Simulation summary

## SrAg2S2 (space group I4/mmm)
PBEsol results
theoretical electronic band gap: 0.6 eV

## TaNb9 (space group P4/mmm), -1% biaxial strain in the (001) plane
LDA results
theoretical electronic band gap: 0.0 eV

## Hg4As3P5 (space group P1)
optB88-vdW results
theoretical electronic band gap: 0.7 eV

## Ni2GeS4 (space group Fd-3m), -3% biaxial strain in the (001) plane
HSE06 results
remark: doubtful: the cells may differ in a second way, such as a distortion that only some of them made, so their differences needn't come from the stated change
theoretical electronic band gap: 0.3 eV

## RbPbRhF6 (space group F-43m), at 2 GPa
HSEsol results
theoretical electronic band gap: 4.0 eV

## C6H2B2F2Se4 (space group P-1)
SCAN0 results
theoretical electronic band gap: 4.8 eV

## calcite-type InBO3, +2% uniaxial strain along [1-100], other dimensions held
HSE06@PBE results
theoretical electronic band gap: 4.4 eV
experiment: unstrained InBO3 (R-3c): band gap 5.4 eV (powder)

## Ba3CaAg4Se2Te2F4 (space group I4mm), +0.8% biaxial strain in the (001) plane
HSE06 results
theoretical electronic band gap: 1.9 eV

## Pd2SSe (space group P-4m2)
GAM results
theoretical electronic band gap: 0.0 eV

## HfTiGe2O8 (space group Imm2), +1.5% biaxial strain in the (001) plane
r2SCAN results
theoretical electronic band gap: 2.1 eV

## Hf4MnPd3 (space group P4/mmm)
AM05 results
theoretical electronic band gap: 0.0 eV

## NaBrF (space group I4/mmm)
HSE06 results
theoretical electronic band gap: 2.2 eV

## beta-Sn, +6.75% shear strain between [110] and [001]
LDA results
theoretical electronic band gap: 0.0 eV
experiment: unstrained Sn (I41/amd): band gap 0 eV (a metal, no gap)

## Ba2CoPtN (space group P4/mmm)
HSE06 results
remark: not the ground state; doubtful
theoretical electronic band gap: 0.0 eV

## CrPt12Zn3 (space group P4/mmm)
HSE06 results
theoretical electronic band gap: 0.0 eV

## MnFe6Ge6 (space group P6/mmm)
PBEsol+DMFT results
theoretical electronic band gap: 0.0 eV

## EuFCl (space group P4/nmm), +2% uniaxial strain along [001], other dimensions held
HSE06 results
theoretical electronic band gap: 2.7 eV

## TlLiHgTe2 (space group I-4m2)
LDA results
theoretical electronic band gap: 0.4 eV

## Cd2SnO4 (space group C2/m)
PBEsol+SOC results
theoretical electronic band gap: 0.5 eV

## CS2 (space group Pa-3)
SCAN+rVV10 results
theoretical electronic band gap: 3.4 eV

## Ba3SrMg4 (space group P4/mmm), +1.5% uniaxial strain along [001]
HSE12s results
theoretical electronic band gap: 0.0 eV

## TaI5 (space group P-1), at 6 GPa
HSE06+D3(BJ) results
theoretical electronic band gap: 1.0 eV

## NaLiVF6 (space group P312)
PBEsol+DMFT results
theoretical electronic band gap: 1.1 eV

## Cs2Sr2PAs (space group P4mm)
PBEsol results
theoretical electronic band gap: 1.1 eV